DFT results

1. γ-tellurium(IV) oxide, -1% [001] uniaxial strain: SG4 mean atomic volume 15.0 Å^3/atom; vs measured: unstrained TeO2 (P212121): volume = 15.23 Å³/atom (diffraction)
2. monoclinic Y2Co2CIn2 (C2/m, no. 12), at p = 10 GPa: r²SCAN mean atomic volume 17.1 Å^3/atom
3. cubic PtGa (Pm-3m, no. 221): vdW-DF2 mean atomic volume 17.2 Å^3/atom
4. rhombohedral SrNiCuSi (R3m, no. 160): r²SCAN mean atomic volume 18.9 Å^3/atom
5. epsilon-Ti2N (P42/mnm): GFN1-xTB (tight binding) mean atomic volume 12.3 Å^3/atom; vs measured: volume = 12.37 Å³/atom (diffraction)
6. orthorhombic Co5Al7 (Amm2, no. 38): MACE-MPA-0 (machine-learned potential) mean atomic volume 12.8 Å^3/atom
7. rhombohedral Na2BrI (R-3m, no. 166): r²SCAN mean atomic volume 30.0 Å^3/atom
8. monoclinic MgV5O12 (C2, no. 5), +2% [100] uniaxial strain: HSE12s mean atomic volume 13.6 Å^3/atom